{"formula": "S2Br2", "sg": "Aea2", "xc": "r2SCAN+rVV10", "gap slope with pressure [meV/GPa]": -204, "theoretical gap slope with log volume [eV]": 2.04, "theoretical least direct gap slope with log volume [eV]": 1.31, "hydrostatic bulk modulus [GPa]": 10.0}
{"formula": "Ga2NiO4", "sg": "R3m", "xc": "r2SCAN+U", "gap slope with pressure [meV/GPa]": 18.8, "theoretical gap slope with log volume [eV]": -3.77, "theoretical least direct gap slope with log volume [eV]": -4.08, "log moment slope with log volume": 0.06, "hydrostatic bulk modulus [GPa]": 201}
{"formula": "Ga4MgO7", "sg": "C2/c", "xc": "DFT-r2SCAN", "gap slope with pressure [meV/GPa]": 37.9, "theoretical gap slope with log volume [eV]": -4.76, "theoretical least direct gap slope with log volume [eV]": -4.76, "hydrostatic bulk modulus [GPa]": 126}
{"formula": "CrO(OH)", "sg": "Pmn21", "lab value": "bulk modulus 191 GPa (300 K, synchrotron X-ray diffraction to 6.2 GPa)", "xc": "r2SCAN+U", "gap slope with pressure [meV/GPa]": 10.8, "theoretical gap slope with log volume [eV]": -1.96, "theoretical least direct gap slope with log volume [eV]": -2.12, "log moment slope with log volume": 0.17, "hydrostatic bulk modulus [GPa]": 181}
{"formula": "CuAg3F6", "sg": "P2_1/c", "xc": "DFT-r2SCAN", "gap slope with pressure [meV/GPa]": -13.3, "theoretical gap slope with log volume [eV]": 1.00, "theoretical least direct gap slope with log volume [eV]": 0.47, "log moment slope with log volume": 0.21, "hydrostatic bulk modulus [GPa]": 75.0}
{"formula": "Mn2Mg3O8", "sg": "Cmce", "xc": "r2SCAN+U", "gap slope with pressure [meV/GPa]": 14.4, "theoretical gap slope with log volume [eV]": -1.75, "theoretical least direct gap slope with log volume [eV]": -1.71, "log moment slope with log volume": 0.16, "hydrostatic bulk modulus [GPa]": 121}
{"formula": "VCrAsO6", "sg": "P4_2nm", "xc": "r2SCAN+U", "gap slope with pressure [meV/GPa]": -3.5, "theoretical gap slope with log volume [eV]": 0.87, "theoretical least direct gap slope with log volume [eV]": 0.87, "log moment slope with log volume": 0.29, "hydrostatic bulk modulus [GPa]": 248}
{"formula": "Cu3(PO4)2·H2O", "sg": "C2/c", "xc": "DFT-r2SCAN", "gap slope with pressure [meV/GPa]": 3.9, "theoretical gap slope with log volume [eV]": -0.37, "theoretical least direct gap slope with log volume [eV]": -0.12, "log moment slope with log volume": -0.13, "hydrostatic bulk modulus [GPa]": 95.2}
{"formula": "CaZn3V4O12", "sg": "P-1", "xc": "r2SCAN+U", "gap slope with pressure [meV/GPa]": -7.7, "theoretical gap slope with log volume [eV]": 1.67, "theoretical least direct gap slope with log volume [eV]": 1.41, "log moment slope with log volume": 0.51, "hydrostatic bulk modulus [GPa]": 218}
{"formula": "V3SbO9", "sg": "Cc", "xc": "DFT-r2SCAN", "gap slope with pressure [meV/GPa]": -26.7, "theoretical gap slope with log volume [eV]": 0.22, "theoretical least direct gap slope with log volume [eV]": 0.20, "hydrostatic bulk modulus [GPa]": 8.1}
{"formula": "YP5O14", "sg": "C2/c", "xc": "DFT-r2SCAN", "gap slope with pressure [meV/GPa]": 67.6, "theoretical gap slope with log volume [eV]": -4.10, "theoretical least direct gap slope with log volume [eV]": -4.19, "hydrostatic bulk modulus [GPa]": 60.6}
{"formula": "ZrSeS2", "sg": "P2_1/m", "xc": "r2SCAN+rVV10", "gap slope with pressure [meV/GPa]": -36.7, "theoretical gap slope with log volume [eV]": 1.29, "theoretical least direct gap slope with log volume [eV]": 1.04, "hydrostatic bulk modulus [GPa]": 35.3}